Calculated properties

Ni<sub>2</sub>AlGe (space group Fm-3m), on the lattice of Ni2MnGe
functional: MS2
DOS within ~0.2 eV of E<sub>F</sub>: 0.327 states/eV per atom
Fermi-surface average of v<sub>F</sub>: 7.414 10⁵ m/s
maximum spin magnetic moment on a single atom: 0.000 μ_B

C3Hf3N8 (space group Imm2)
functional: r²SCAN
volume: 10.2 Å3/atom

ordered InTe<sub>0.5</sub>Se<sub>0.5</sub>, 2D form
functional: LDA
electron affinity (EA): 4.12 eV

WSeTe, 2D form, +2.4% biaxial strain in its plane
functional: PBEsol
remark: doubtful
ionization potential: 5.41 eV

InLiO (space group P4/mmm)
functional: MS2
DOS within ~0.2 eV of E<sub>F</sub>: 0.152 states/eV per atom

ordered W<sub>0.5</sub>Mo<sub>0.5</sub>O<sub>3</sub>, 2D form, +2% biaxial strain in its plane
functional: PBE
remark: doubtful
work function Φ: 8.61 eV

wurtzite aluminum antimonide (space group P6<sub>3</sub>mc)
functional: PW91
calculated smallest direct gap: 1.048 eV
experimental value: AlSb (zincblende, F-43m): smallest direct gap = 2.2 eV (300 K)

NiAuSn<sub>8</sub> (space group C222)
functional: SevenNet-l3i5 (machine-learned potential)
volume: 24.8 Å3/atom

BTO (BaTiO<sub>3</sub>) (space group Amm2)
functional: SCAN
volume: 13.0 Å3/atom
experimental value: volume = 12.87 Å³/atom (diffraction)

HfVO4 (space group Pc)
functional: revTPSS
DOS within ~0.4 eV of E<sub>F</sub>: 0.236 states/eV per atom
spin polarization near the Fermi level: 99.13 %
maximum spin magnetic moment on a single atom: 0.973 μ_B

In<sub>3</sub>ScO<sub>6</sub> (space group R32)
functional: PBEsol
remark: doubtful: it includes the strain energy of another functional's geometry
formation energy per atom: -2.13 eV per atom

ordered ZnSe<sub>0.5</sub>Te<sub>0.5</sub> (space group P3m1), at 2 GPa
functional: MACE-MPA-0 (machine-learned potential)
volume: 25.7 Å3/atom

InScO3 (space group R32)
functional: PBE
calculated smallest direct gap: 3.008 eV

L12 VRh<sub>3</sub>
functional: PBEsol
DOS within ~0.2 eV of E<sub>F</sub>: 0.586 states/eV per atom
Fermi-surface average of v<sub>F</sub>: 4.862 10⁵ m/s

TaWSSe<sub>3</sub> (space group Pm)
functional: r2SCAN+D3(BJ)
distance from tungsten to the closest atom in its first coordination shell: 2.420 Å
d<sub>max</sub> from W to its first coordination shell: 2.555 Å

Y2HgZrO6 (space group P21/c)
functional: PBE
mass density: 6.163 g cm⁻³
⟨d<sub>NN</sub>⟩: 2.101 Å
length of lattice vector a: 10.07 Å
b-axis lattice constant: 5.263 Å
unit-cell parameter c: 5.755 Å
conventional unit cell angle β: 91.75 °

In6Se5S, sheet, +2% uniaxial strain along a shortest lattice vector, other dimensions held
functional: PBEsol
remark: doubtful
ionization potential: 6.01 eV

HfTi<sub>2</sub>W<sub>3</sub>N<sub>6</sub> (space group P3m1), +2% biaxial strain in the (0001) plane
functional: r²SCAN
ε<sub>zz</sub> (z normal to the (0001) plane): -1.138 %

STO (SrTiO<sub>3</sub>) (space group P4mm)
functional: PBEsol
mean high-frequency relative permittivity: 6.263
n<sub>∞</sub> (orientational average): 2.502
birefringence Δn (n<sub>e</sub> − n<sub>o</sub>): -0.030
lowest q = 0 optical phonon frequency ν<sub>opt</sub> (minus sign if imaginary): -37.16 cm^-1
experimental value: SrTiO3 (Pm-3m): refractive index = 2.417 (at 580 nm); SrTiO3 (cubic perovskite, Pm-3m): electronic permittivity = 5.1 (single crystal, ellipsometry); SrTiO3 (phase not stated): size of the birefringence = 0.001 (single crystal, 99% 18O-substituted, ferroelectric, approximate low-temperature maximum, zero field, rotating analyzer)

InGaAsSb (space group P3m1), -1.6% biaxial strain in the (10-10) plane
functional: PBE+D3(BJ)
DOS within ~0.2 eV of E<sub>F</sub>: 0.089 states/eV per atom

InGaPAs (space group R3m), on the lattice of InGaPSb
functional: PET-OMat-S (machine-learned potential)
stiffness matrix element C44: 28.14 GPa

Ba<sub>2</sub>ZnBi<sub>2</sub> (space group Ibam), -3% biaxial strain in the (010) plane
functional: PBE
energy relative to the unstrained structure: 15.39 meV per atom
mean in-plane normal stress in the tension-positive convention: -2.252 GPa

Nb<sub>4</sub>SiCN<sub>2</sub> (space group C2/m)
functional: SevenNet-0 (machine-learned potential)
Hill-averaged shear modulus G<sub>H</sub>: 65.27 GPa
aggregate Young's modulus Y (VRH): 173.3 GPa

Ta2WCrP4 (space group P3m1)
functional: SevenNet-l3i5 (machine-learned potential)
bulk modulus K: 188 GPa

4H-germanium, +3% biaxial strain in the (10-10) plane, other dimensions held
functional: PET-MAD-S 1.6 (machine-learned potential)
remark: without LO-TO splitting
highest phonon wavenumber at q = 0 (without LO–TO splitting): 272 cm^-1
experimental value: unstrained Ge (diamond, Fd-3m): highest zone-centre phonon = 300.6 cm⁻¹ (Raman)

zinc(II) oxide (ZnO) (space group F-43m), +5.4% shear strain between [001] and [110]
functional: r²SCAN
m<sub>e</sub>*: 0.17 m0
experimental value: unstrained ZnO (hexagonal, P63mc): electron mass = 0.27 m_e (300 K)

rock-salt silver(I) bromide, at 2 GPa
functional: SevenNet-l3i5 (machine-learned potential)
volume: 24.0 Å3/atom
experimental value: AgBr (Fm-3m) at ambient pressure: volume = 24.07 Å³/atom (diffraction)

CdGePSb (space group R3m)
functional: RPBE
calculated E<sub>gap</sub>: 0.00 eV

Y<sub>2</sub>TaNbO<sub>8</sub> (space group C2)
functional: PBEsol
remark: doubtful
m<sub>e</sub>*: 2.62 m0

WReO<sub>6</sub> (space group P4/mmm), at 3 GPa
functional: PET-MAD-S 1.6 (machine-learned potential)
volume: 13.2 Å3/atom

tetragonal silicon disulfide, +1.6% biaxial strain in the (001) plane
functional: PBE
ε<sub>zz</sub> (z normal to the (001) plane): -1.524 %

Zn<sub>2</sub>GeSiN<sub>4</sub> (space group P2<sub>1</sub>), +1% biaxial strain in the (001) plane
functional: PBE
volume: 11.4 Å3/atom